{"formula": "CdMgSSe", "sg": "Pmm2", "xc": "HSE06", "calculated smallest direct gap [eV]": 2.635}
{"formula": "NiSi2", "sg": "Fm-3m", "xc": "PBEsol", "density of states within about 0.2 eV of the Fermi level [states/eV per atom]": 0.298, "mean Fermi velocity [10⁵ m/s]": 6.650, "shear modulus (Hill average) [GPa]": 52.24, "Young's modulus (Hill average) [GPa]": 141.2, "elastic constant C11 [GPa]": 198.5, "elastic constant C12 [GPa]": 138.7}
{"formula": "N2 Ta1 V1", "sg": "No. 187", "xc": "revTPSS", "remark": "doubtful", "density of states within about 0.2 eV of the Fermi level [states/eV per atom]": 0.073}
{"formula": "Al1 Ga2 N3", "sg": "No. 186", "xc": "optB88-vdW", "remark": "doubtful: it includes the strain energy of another functional's geometry", "formation energy [eV per atom]": -1.08}
{"formula": "Li2SbNbO6", "sg": "R-3", "xc": "PBEsol", "calculated smallest direct gap [eV]": 3.283}
{"formula": "Hf1 O6 Sn1 Sr2", "sg": "No. 225", "xc": "PBE0@PBE", "calculated band gap [eV]": 6.21}
{"formula": "ordered VSe0.5Te0.5", "sg": "No. 12", "xc": "PBEsol", "formation energy [eV per atom]": -0.33}
{"formula": "BaPbNb2O6", "sg": "Fm-3m", "xc": "r²SCAN", "density of states within about 0.2 eV of the Fermi level [states/eV per atom]": 0.327, "shear modulus (Hill average) [GPa]": 67.73, "Young's modulus (Hill average) [GPa]": 181.6, "elastic constant C11 [GPa]": 338.3, "elastic constant C12 [GPa]": 115.5, "elastic constant C44 [GPa]": 47.97}
{"formula": "Se1 Te1 Ti1", "case": "2D form, with the lattice vectors of HfSeTe", "xc": "PBEsol", "mean distance to the nearest neighbour [Å]": 2.636, "height between the outermost atoms [Å]": 3.066, "mean distance from the Ti site to its 6 nearest neighbours [Å]": 2.681}
{"formula": "RuNi2Si", "sg": "Fm-3m", "xc": "WC", "density of states within about 0.2 eV of the Fermi level [states/eV per atom]": 1.197, "mean Fermi velocity [10⁵ m/s]": 1.718}
{"formula": "Ni2Si", "sg": "Pnma", "case": "+2% uniaxial strain along [100]", "xc": "PBEsol", "volume [Å³ per atom]": 10.7, "experiment": "unstrained Ni2Si (Pnma): volume 10.92 Å³/atom (diffraction)"}
{"formula": "B1 Br4 In1 S1", "sg": "No. 216", "xc": "PBEsol", "volume [Å³ per atom]": 29.1}
{"formula": "Co2 O8 Sn3", "sg": "No. 166", "xc": "r²SCAN", "net magnetic moment [μB per atom]": 0.00}
{"formula": "MnP-type FeAs", "xc": "r²SCAN", "net magnetic moment [μB per atom]": 0.00}
{"formula": "O9 Pb3 Ti2 Zr1", "sg": "No. 99", "xc": "PBE", "mean electron effective mass [electron masses]": 0.82}
{"formula": "O8 V1 W2 Y1", "sg": "No. 13", "xc": "PBE+U", "volume [Å³ per atom]": 12.4}